DFT results

cubic copper diselenide (space group Pa-3)
functional: r2SCAN
volume: 19.2 Å³ per atom
lab value: CuSe2 (Pnnm): volume 19.43 Å³/atom (diffraction)

monoclinic Co$_3$PdO$_6$ (space group P2/m)
functional: Meep, on r2SCAN with the gap of HSE06
wire-grid extinction ratio at 365 nm: 38.3 dB
wire-grid transmittance at 365 nm: 62 %

trigonal Rb$_2$SnAs$_2$O$_6$ (space group P-3m1)
functional: r2SCAN+rVV10, calibrated
isomer shift of ¹¹⁹Sn: 0.15 mm/s

MgHgTe2 (space group I-42d)
functional: r2SCANh
computed band gap: 1.70 eV

monoclinic Ag$_4$HgGe$_2$S$_7$ (space group Cc)
functional: G₀W₀@r2SCAN
complexity factor of the holes by G0W0: 2.0
hole mass by G0W0, in the lightest direction: 0.90 mₑ
hole mass by G0W0, in the heaviest direction: 5.97 mₑ
assured complexity factor of the holes by G0W0: 1.4
assured density-of-states mass of the holes by G0W0: 2.08 mₑ

1T-titanium ditelluride (space group P-3m1)
functional: optB86b-vdW
formation energy: -0.71 eV per atom
lab value: formation enthalpy -50.9 kcal/mol

rhombohedral YCr(BO$_3$)$_2$ (space group R-3)
functional: HSE06
computed least direct gap: 5.18 eV
computed band gap with spin-orbit coupling: 5.17 eV
density: 4.23 g/cm³
energy above competing phases: 15 meV/atom

tetragonal Zn$_2$SeS (space group P-4m2)
functional: r2SCAN
computed band gap: 2.16 eV

tetragonal BaRuB (space group P4/nmm)
functional: r2SCAN
lowest plasma frequency of any direction: 0.74 eV
highest plasma frequency of any direction: 3.03 eV
resistivity times mean free path: 27.5 10⁻¹⁶ Ω m²
resistivity times mean free path, along the best axis: 19.1 10⁻¹⁶ Ω m²
resistivity times mean free path, along the worst axis: 229.0 10⁻¹⁶ Ω m²
root-mean-square Fermi velocity: 3.36 10⁵ m/s

(001)-oriented monoclinic SiSeS surface (space group C2/m)
functional: r2SCAN+rVV10
surface energy: 0.13 J/m²

orthorhombic MnRuP (space group Pnma)
functional: r2SCAN
largest atomic moment: 3.77 μB
magnetisation: 0.00 T
size of the spin polarisation at Fermi level: 0.00 %
lead of parallel spins over the best other order: -55 meV per magnetic atom

tetragonal Cd$_2$GeSiAs$_4$ (space group I-4)
functional: r2SCAN+rVV10
computed band gap: 0.63 eV

rhombohedral BiSbTeSe$_2$ (space group R3m)
functional: HSE06
computed band gap: 0.62 eV
lab value: BiSbTeSe2 (tetradymite solid solution, R-3m): band gap 0.3 eV (77 K, scanning tunneling spectroscopy)

Cu2HgSnTeS3 (space group Cm), temperature: 300
functional: PBEsol
remark: without scattering by electrons
lattice thermal conductivity in its best direction at 300 K by the Boltzmann equation in PBEsol: 2.28 W/(m K)
mean lattice thermal conductivity with one isotope of each element at 300 K by the Boltzmann equation in PBEsol: 2.07 W/(m K)
lattice thermal conductivity along a at 300 K by the Boltzmann equation in PBEsol: 2.27 W/(m K)
lattice thermal conductivity along b at 300 K by the Boltzmann equation in PBEsol: 2.24 W/(m K)
lattice thermal conductivity along c at 300 K by the Boltzmann equation in PBEsol: 1.84 W/(m K)

rhombohedral CaBi$_2$Te$_4$ (space group R-3m)
functional: r2SCAN's bands fitted to HSE06's (with spin-orbit coupling)
band gap of the bands used, in HSE06 with spin-orbit coupling: 0.11 eV

Pr3GaO6 (space group Cmc21)
functional: r2SCAN+rVV10
density: 6.43 g/cm³
energy above competing phases: -3 meV/atom